DFT results

When CeCo5P3 (space group Cmcm) is calculated with r2SCAN, the E_f is -0.72 eV per atom. We ran r²SCAN+rVV10 on orthorhombic RbAuO (space group Pnma) and found that its E_f is -0.86 eV per atom. When monoclinic K₂Cr₄O₁₃ (space group C2) (nonmagnetic calculation) is calculated with r2SCAN, the E_f is -1.85 eV per atom. When 1T-GeS2 (space group P-3m1) is calculated with optB86b-vdW, the E_f is -0.27 eV per atom. When GeS2 (phase not stated) is measured, the formation enthalpy is -125.4 kJ/mol (298 K). When rhombohedral Ge₉As₂Te₉ (space group R3m) is calculated with r²SCAN+rVV10, the E_f is -0.05 eV per atom. When tetragonal ThUCoRu₅ (space group P4/mmm) is calculated with PBE, the E_f is -0.17 eV per atom. When trigonal TlScCr₂O₈ (space group P-3m1) is calculated with r2SCAN, the E_f is -2.18 eV per atom. When trigonal BiSI (space group P3m1) is calculated with r²SCAN+D4, the E_f is -0.46 eV per atom. As measured, BiSI (Pnma) has a formation enthalpy of -120 kJ/mol (at 298 K, by electromotive force measurements). We ran r2SCAN on tetragonal CeCo₂P₂ (space group I4/mmm) and found that its E_f is -1.02 eV per atom. We ran r2SCAN on cubic perovskite KBeF₃ and found that its E_f is -3.10 eV per atom. When tetragonal Cs₆V₂Br₅F₇ (space group P4mm) is calculated with r²SCAN+U, the E_f is -2.58 eV per atom. We ran r2SCAN on tetragonal Li₃Mn₂Cu₂P₃ (space group I4mm) and found that its E_f is -0.53 eV per atom. We ran r²SCAN+U+rVV10 on monoclinic (NO₂)CoNF₄ (space group Cm) and found that its E_f is -1.16 eV per atom. When hexagonal TaRhSn (space group P-62m) is calculated with r2SCAN, the E_f is -0.23 eV per atom. When trigonal LaMgAuSb₂ (space group P3m1) is calculated with PBE0, the E_f is -0.86 eV per atom. When triclinic Sr₂La₂MoO₈ (space group P-1) is calculated with r2SCAN, the E_f is -3.10 eV per atom.